DFT results

## orthorhombic tin(II) selenide (SnSe) in Pnma, with the lattice vectors of SnS
HSE06 hybrid DFT results
calculated band gap: 0.58 eV
observed: unstrained SnSe (orthorhombic GeS type, Pnma): band gap = 0.9 eV

## SbIn2Bi3 in P-6m2, +3% biaxial strain in the (10-10) plane
DFT (PBE) results
remark: doubtful
strain energy per atom: 6.168 meV per atom

## tetragonal cadmium zinc selenide (Cd2ZnSe3) in I-4m2, under biaxial strain of +1% in the (001) plane
Stillinger-Weber (force field) results
volume per atom: 26.2 Å3/atom

## tetragonal Fe-Pt-Ni compound Fe5Pt2Ni3 in P4/mmm, under biaxial strain of +0.5% in the (001) plane
DFT (PBEsol) results
lattice parameter along the a axis: 2.605 Å
c-axis lattice parameter: 17.64 Å
ρ_calc: 11.73 g/cc
nearest-neighbor distance averaged over all atoms: 2.519 Å
min. Pt–1NN distance: 2.605 Å
longest Pt–X distance (X = first-shell neighbor): 2.656 Å

## CdZnS2 in P3m1, -1% uniaxial strain along [0001]
Stillinger-Weber (force field) results
strain energy per atom: 0.780 meV per atom
axial stress under uniaxial loading (tensile positive): -1.116 GPa

## copper cobalt iodide (CuCo2I6), atomically thin sheet
DFT (PBE) results
nearest-neighbor distance averaged over all atoms: 2.628 Å
thickness between the outermost atoms: 3.238 Å
lattice parameter along the a axis: 3.906 Å
lattice parameter b: 20.44 Å
avg. NN distance at the Co site (6 neighbors): 2.652 Å

## monoclinic Si2GeN4 in P21/m, +2% [010] uniaxial strain, lateral dimensions fixed
DFT (PBEsol) results
nearest-neighbor distance averaged over all atoms: 1.757 Å
min. Ge–1NN distance: 1.834 Å
longest Ge–X distance (X = first-shell neighbor): 1.859 Å

## HfSnO4 in Cmmm, -1% uniaxial strain along [010]
HSE06@PBE results
calculated minimum direct energy gap: 3.935 eV

## monoclinic ordered Mg0.25Cd0.25Zn0.5O in Pm, under biaxial strain of -0.8% in the (001) plane
DFT (PBE) results
calculated band gap: 0.73 eV

## ReSSe in R3m
r²SCAN+rVV10 results
remark: doubtful: it relaxed to a cell whose proportions differ from the given one's by over 8%; without LO-TO splitting
highest-frequency Γ mode without LO–TO splitting: 375 cm⁻¹

## cubic LaAlO3 in Pm-3m
PBE0@PBE results
calculated minimum direct energy gap: 6.005 eV
observed: LaAlO3 (R-3c): band gap = 5.6 eV (single crystal, optical measurement)

## orthorhombic phosphorus pentaselenide (P2Se5) in Fdd2
DFT (PBE) results
conduction-band effective mass: 0.56 m₀

## trigonal zinc germanium nitride (ZnGeN2) in P3m1
DFT (PBEsol) results
volume per atom: 11.5 Å3/atom
observed: ZnGeN2 (Pna21): volume = 11.40 Å³/atom (diffraction)

## alpha-quartz silicon dioxide
rSCAN results
volume per atom: 12.6 Å3/atom
observed: volume = 12.56 Å³/atom (diffraction)

## monoclinic ordered Cs0.2Rb0.8 in C2/m
r2SCAN meta-GGA results
remark: doubtful
electronic DOS g(E_F): 0.803 states/eV per atom

## ScInSiGeO7 in C2, C2 order with 100% unlike pairs
LAK results
remark: doubtful: it includes the strain energy of another functional's geometry
relative energy vs. P1 ordering: 0.746 meV per atom

## 9R copper
DFT (PBEsol) results
volume per atom: 11.4 Å3/atom
observed: Cu (Fm-3m): volume = 11.83 Å³/atom (diffraction)

## orthorhombic ordered Sn0.5Ge0.5O2 in Cmmm, biaxially strained by +2% in the (001) plane, cell otherwise fixed
PBEsol+D3(BJ) results
strain energy per atom: 10.56 meV per atom
mean in-plane stress σ_∥ (positive = tensile): 7.245 GPa

## trigonal CdSiNSb in P3m1, pressurized to 1.5 GPa
PBE0 results
calculated minimum direct energy gap: 0.869 eV

## ZrSn3S8 in R-3m, +0.8% uniaxial strain along [0001]
DFT (PBE) results
calculated minimum direct energy gap: 0.705 eV

## Sb2SeTe2, atomically thin sheet, in-plane ε_xx = ε_yy = +4.8%
PET-MAD-S 1.6 (machine-learned potential) results
remark: without LO-TO splitting
highest-frequency Γ mode without LO–TO splitting: 178 cm⁻¹

## MgZn4O5 in P3m1, -1% biaxial strain in the (0001) plane
DFT (PBEsol) results
lattice parameter along the a axis: 3.216 Å
c-axis lattice parameter: 26.23 Å
ρ_calc: 5.173 g/cc
nearest-neighbor distance averaged over all atoms: 1.966 Å
min. Mg–1NN distance: 1.953 Å
longest Mg–X distance (X = first-shell neighbor): 1.978 Å

## orthorhombic cobalt nickel boride (Co3Ni5B4) in Amm2, pressurized to 8 GPa
DFT (PBE) results
total magnetic moment per atom: 0.13 μB per atom

## cubic BZO in Pm-3m
DFT (PBEsol) results
E_f: -3.38 eV/atom
observed: formation enthalpy = -1779.5 kJ/mol, or -3.6886 eV/atom (298 K)

## tetragonal Pt-Bi compound Pt2Bi in P4/nmm, under biaxial strain of +0.5% in the (100) plane
DFT (PBE) results
c-axis lattice parameter: 7.498 Å
ρ_calc: 16.52 g/cc
nearest-neighbor distance averaged over all atoms: 2.829 Å
min. Pt–1NN distance: 2.790 Å
longest Pt–X distance (X = first-shell neighbor): 2.966 Å
out-of-plane strain ε_⊥ for the (100) orientation: -0.859 %

## rhombohedral Ga4BAs5 in R3m
DFT (PBE) results
ρ_calc: 5.064 g/cc
nearest-neighbor distance averaged over all atoms: 2.363 Å
lattice parameter along the a axis: 3.944 Å
c-axis lattice parameter: 48.51 Å
avg. NN distance at the B site (4 neighbors): 2.293 Å

## trigonal ordered Mg0.25Cd0.75Te in P3m1
DFT (PBE) results
volume per atom: 35.5 Å3/atom

## cubic zinc vanadium nitride (Zn4VN4) in P-43m
HSEsol results
total magnetic moment per atom: 0.11 μB per atom

## 3R-MoSSe in R3m, +1% uniaxial strain along [11-20]
rev-vdW-DF2 results
remark: doubtful
conduction-band effective mass: 0.66 m₀

## R8 germanium, under biaxial strain of +2.4% in the (0001) plane
DFT (PBE) results
lattice parameter along the a axis: 10.26 Å
c-axis lattice parameter: 5.886 Å
ρ_calc: 5.398 g/cc
nearest-neighbor distance averaged over all atoms: 2.531 Å
min. Ge–1NN distance: 2.517 Å
longest Ge–X distance (X = first-shell neighbor): 2.578 Å
observed: unstrained Ge (diamond cubic, Fd-3m): density = 5.36 g/cm³

## tetragonal SrAl2GeO6 in P4/mmm, pressurized to 2 GPa
PET-OMat-S (machine-learned potential) results
volume per atom: 10.7 Å3/atom

## rhombohedral gallium aluminum phosphide (GaAl6P7) in R3m
r2SCAN meta-GGA results
remark: doubtful: it includes the strain energy of another functional's geometry
E_f: -0.71 eV/atom